Computed values

Within PBE0, Ga4SnS7 (gallium tin sulfide) (No. 7) is found to have a V/N of 23.8 Å^3/atom. When Ga4SnS7 (Pc) is measured, the volume is 22.91 Å³/atom (293 K, diffraction).
K2AgIn3Se6 (potassium silver indium selenide) (No. 15) was studied in r²SCAN, where its V/N equals 30.7 Å^3/atom. Measurements on it find a volume of 29.69 Å³/atom (293 K, diffraction).
Within vdW-DF2, cadmium tetraphosphide (CdP4) (No. 14) is found to have a V/N of 23.0 Å^3/atom. As measured, it has a volume of 20.67 Å³/atom (diffraction).
strontium gallium sulfide (SrGa2S4) (No. 70) was studied in HSE06, where its V/N equals 23.8 Å^3/atom.
1T-stannic selenide (No. 164) was studied in RPBE (remark: it relaxed far from the starting structure), where its V/N equals 36.9 Å^3/atom. As measured, it has a volume of 25.64 Å³/atom (diffraction).
Within MS2, fluorite-type strontium difluoride is found to have a V/N of 16.2 Å^3/atom. Experimentally, it has a volume of 15.54 Å³/atom (diffraction).
Within r²SCAN+D4, ferberite (ferrous tungstate) is found to have a V/N of 11.0 Å^3/atom. Measurements on FeWO4 (P2/c) find a volume of 11.31 Å³/atom (diffraction).
Fe2P-type Pt2Ge (P-62m) was studied in revPBE, where its V/N equals 16.1 Å^3/atom.
Within r²SCAN, Pd2ZrIn (Fm-3m) is found to have a V/N of 17.9 Å^3/atom.
Within HSE06+D3, fluorite-type lanthanum dihydride (No. 225) is found to have a V/N of 14.4 Å^3/atom. Measurements on it find a volume of 15.17 Å³/atom (diffraction).
CaC2-type strontium acetylide was studied in r²SCAN, where its V/N equals 19.1 Å^3/atom. In the lab, it shows a volume of 19.09 Å³/atom (diffraction).
Within OFR2, HfAu2 intermetallic (No. 139) is found to have a V/N of 18.0 Å^3/atom.
rock-salt calcium monotelluride was studied in OFR2, where its V/N equals 31.4 Å^3/atom. Experimentally, CaTe (Fm-3m) has a volume of 31.93 Å³/atom (diffraction).
Within LDA, Fe4O5 (iron oxide) (No. 63) is found to have a V/N of 8.7 Å^3/atom. In the lab, it shows a volume of 9.94 Å³/atom (diffraction).
perovskite samarium scandium oxide was studied in revPBE, where its V/N equals 13.2 Å^3/atom. As measured, it has a volume of 12.70 Å³/atom (diffraction).
FeB-type thorium monosilicide was studied in PET-MAD (a learned potential that was trained on r²SCAN), at its own relaxed structure and not DFT's, where its V/N equals 23.6 Å^3/atom. Measurements on it find a volume of 24.08 Å³/atom (diffraction).
barium manganese arsenide (BaMn2As2) (No. 139) was studied in vdW-DF-cx, where its V/N equals 21.2 Å^3/atom.
Bi7O5F11 (C2) was studied in r²SCAN, where its V/N equals 14.9 Å^3/atom. Measurements on Bi7O5F11 (C2) find a volume of 14.85 Å³/atom (293 K, diffraction).
L10 iron platinum (No. 123) was studied in LDA, where its V/N equals 12.9 Å^3/atom. Measurements on it find a volume of 13.80 Å³/atom (diffraction).
Na2Ta4O11 (R-3c) was studied in revTPSS, where its V/N equals 12.1 Å^3/atom. In experiments on it, the volume is 11.92 Å³/atom (293 K, diffraction).
Rb2Zn3(SeO3)4 (No. 14) was studied in vdW-DF3-opt2, where its V/N equals 17.2 Å^3/atom. When it is measured, the volume is 17.32 Å³/atom (293 K, diffraction).
Within PBE, CdCl2-type NiCl2 (R-3m) is found to have a V/N of 23.6 Å^3/atom. When it is measured, the volume is 20.31 Å³/atom (diffraction).
Within SCAN, Cs2CuNbSe4 (cesium copper niobium selenide) (No. 70) is found to have a V/N of 34.0 Å^3/atom. Experiment gives it a volume of 33.39 Å³/atom (293 K, diffraction).
Within PBEsol, Ba5In4Te4S7 (No. 44) is found to have a V/N of 30.8 Å^3/atom. In the lab, it shows a volume of 31.43 Å³/atom (293 K, diffraction).
Within r²SCAN0, millerite (nickel sulphide) (No. 160) is found to have a V/N of 15.1 Å^3/atom. As measured, it has a volume of 14.02 Å³/atom (diffraction).
rutile ruthenia was studied in r²SCAN+rVV10, where its V/N equals 10.4 Å^3/atom. As measured, it has a volume of 10.46 Å³/atom (diffraction).
Within PBE0, BaCu2GeS4 (No. 152) is found to have a V/N of 21.9 Å^3/atom. In the lab, BaCu2GeS4 (P31) shows a volume of 21.65 Å³/atom (diffraction).
Within optB86b-vdW, gadolinium orthoaluminate perovskite is found to have a V/N of 10.4 Å^3/atom. As measured, GdAlO3 (Pnma) has a volume of 10.38 Å³/atom (295 K, diffraction).
Within PBEsol, bowieite (dirhodium trisulfide) is found to have a V/N of 15.3 Å^3/atom. In experiments on it, the volume is 15.54 Å³/atom (diffraction).
monoclinic chromous sulfide was studied in vdW-DF-cx, where its V/N equals 13.6 Å^3/atom. As measured, CrS (P63/mmc) has a volume of 14.81 Å³/atom (diffraction).
Within LDA, NbNi3 (Pmmn) is found to have a V/N of 11.6 Å^3/atom. Experiment gives it a volume of 12.32 Å³/atom (diffraction).
NaOsO3 (sodium osmium oxide) (No. 62) was studied in optB86b-vdW, where its V/N equals 10.9 Å^3/atom.